Within MACE-MPA-0+D3(BJ) (machine-learned potential), monoclinic Pb3Sr2BaS6 (C2/m) is found to have a V/N of 27.5 A^3/atom.
hexagonal AuSrSi (P6_3/mmc) was studied in r²SCAN+SOC, where its V/N equals 24.4 A^3/atom.
Ba2SrZn (P4mm) was studied in HSEsol+SOC, where its calculated band-gap energy equals 0.00 eV.
Within DFT (r2SCAN), tetragonal Cu6PdRh (P4/mmm) is found to have an enthalpy of formation of -0.03 eV/atom.
PbHg2ZnSe4 (Pm) was studied in DFT (PBEsol), where its enthalpy of formation equals -0.29 eV/atom.
Within DFT (PBEsol), rhombohedral Ba2PI (R-3m) (remark: without LO-TO splitting) is found to have a highest Γ-point phonon frequency of 207 cm-1.
Within PBEsol+SOC, tetragonal Ni4Fe (I4/m) is found to have a total magnetic moment per atom of 1.02 μB per atom. In the lab, Ni4Fe (fcc, Fm-3m) shows a saturation moment per atom of 1 μB (0 K).
orthorhombic Al5P3As2 (Imm2) was studied in WC (remark: doubtful: it includes the strain energy of another functional's geometry), where its enthalpy of formation equals -0.54 eV/atom.
Within DFT (PBEsol), tetragonal PtVO4 (I4_1md) (remark: not the ground state) is found to have an enthalpy of formation of -1.51 eV/atom.
epsilon-InAu3 (-0.75% biaxial strain in the (001) plane) was studied in DFT (PBEsol), where its V/N equals 17.8 A^3/atom. Experimentally, unstrained InAu3 (Pmmn) has a volume of 17.98 Å³/atom (diffraction).
Within hybrid DFT (HSE06), trigonal HfScMg (P3m1) is found to have an elastic modulus C13 of 14.83 GPa, an elastic modulus C33 of 149.8 GPa, an elastic modulus C44 of 35.70 GPa, a Hill-averaged Poisson ratio of 0.216, a v_L (polycrystal) of 4.563 km/s and a shear sound speed (polycrystalline) of 2.745 km/s.
KNbO3 (P4mm) (-1.5% uniaxial strain along [001]) was studied in DFT-LDA (remark: doubtful), where its lowest Γ-point phonon frequency excluding acoustic modes (imaginary reported as negative) equals -156.4 cm-1.
tetragonal Sc2N (I4_1/amd) was studied in MACE-MPA-0 (machine-learned potential), where its bulk modulus B equals 113 GPa.
Within DFT (r2SCAN), triclinic AlInCdSe3Te (P1) (+3.6% uniaxial strain along [100], other dimensions held) is found to have a calculated lowest direct bandgap of 1.733 eV.
TiAl3-type Pd3V (+2% biaxial strain in the (001) plane) was studied in DFT (r2SCAN), where its lowest Γ-point phonon frequency excluding acoustic modes (imaginary reported as negative) equals 140.8 cm-1.
Within DFT-LDA, tetragonal VCdAg2Te4 (I-42m) (-1.5% uniaxial strain along [001], other dimensions held) is found to have a density of electronic states g(E) within roughly 0.2 eV on either side of the Fermi level of 0.412 states/eV per atom, a spin polarization P close to the Fermi level of 96.62 % and a maximum local spin moment of 1.141 Bohr magnetons.
NaCl-type gallium nitride was studied in DFT (r2SCAN), where its v_L (polycrystal) equals 7.836 km/s, its shear sound speed (polycrystalline) equals 4.653 km/s and its Θ_D (elastic) equals 726.3 K. As measured, GaN (P63mc) has a transverse speed of sound of 4.444 km/s (single crystal, average of measured single-crystal elastic constants) and a Debye temperature of 600 K (298 K). As measured, GaN (wurtzite, P63mc) has a longitudinal speed of sound of 8 km/s.
tetragonal Mg2STe (I-42d) was studied in MACE-MPA-0 (machine-learned potential), where its enthalpy of formation equals -1.14 eV/atom.
Within DFT (PBEsol), monoclinic Zn2CdMgS4 (Cm) (+2.4% biaxial strain in the (001) plane) is found to have a calculated lowest direct bandgap of 1.777 eV.
aluminum arsenide (AlAs) (+3% uniaxial strain along [110], other dimensions held) was studied in DFT (PBEsol), where its ε(0) equals 11.9. In the lab, unstrained AlAs (F-43m) shows a static permittivity of 10.06 (300 K).
orthorhombic AlGaAsSb (Pmm2) (-1.5% biaxial strain in the (001) plane) was studied in LAK, where its V/N equals 26.7 A^3/atom.
Within r²SCAN+D3(BJ), trigonal GaInSTe (P-3m1) (-1% biaxial strain in the (0001) plane) (remark: without LO-TO splitting) is found to have a highest Γ-point phonon frequency of 289 cm-1.
Within DFT (PBEsol), trigonal ZnHgCd4Te6 (P3m1) is found to have a G_VRH of 14.56 GPa, a polycrystalline Young's modulus (Hill) of 39.16 GPa, an elastic modulus C11 of 61.76 GPa, an elastic modulus C12 of 34.06 GPa and an elastic modulus C13 of 27.99 GPa.
Within r²SCAN-L, Cr3N (P-6m2) (remark: doubtful) is found to have a V/N of 10.0 A^3/atom.